Simulation summary

Q: What does LDA give for GaAl2P3 (space group C222, No. 21) ((010)-plane biaxial strain: -3%)?
A: The harmonic mean of the directional hole effective masses is 0.286 m₀.

Task: estimate the GGA-PBEsol result for PbTaTe3 (space group P63/mmc, No. 194).
Answer: volume per atom 28.9 Å³/atom

Task: estimate the vdW-DF-C09 result for W3Re (space group R-3m) (remark: doubtful: it includes the strain energy of another functional's geometry).
Answer: ΔE_f 0.05 eV per atom

Task: estimate the GGA-PBE result for In3Li5O4 (space group C2/m, No. 12).
Answer: ΔE_f -1.18 eV per atom

Q: What does SevenNet-0 (machine-learned potential) give for Sr2CaFeO4 (space group Pmmm, No. 47)?
A: The volume per atom is 15.8 Å³/atom.

Q: What does GGA-PBEsol give for BiGaO3 (space group P63/mmc, No. 194) (under 3 GPa pressure) (remark: doubtful)?
A: The unit cell dimension c is 12.03 Å.

Q: What does MEAM (force field) give for Ni (space group Fd-3m) (at 4.5 GPa)?
A: The volume per atom is 11.6 Å³/atom.
In the lab, Ni (Fm-3m) at ambient pressure shows a volume of 10.94 Å³/atom (293 K, diffraction).

Q: What does GGA-PBE give for Zr2SnPtS8 (space group C2/m) (+1.2% biaxial strain in the (100) plane)?
A: The m_e* is 0.46 m₀.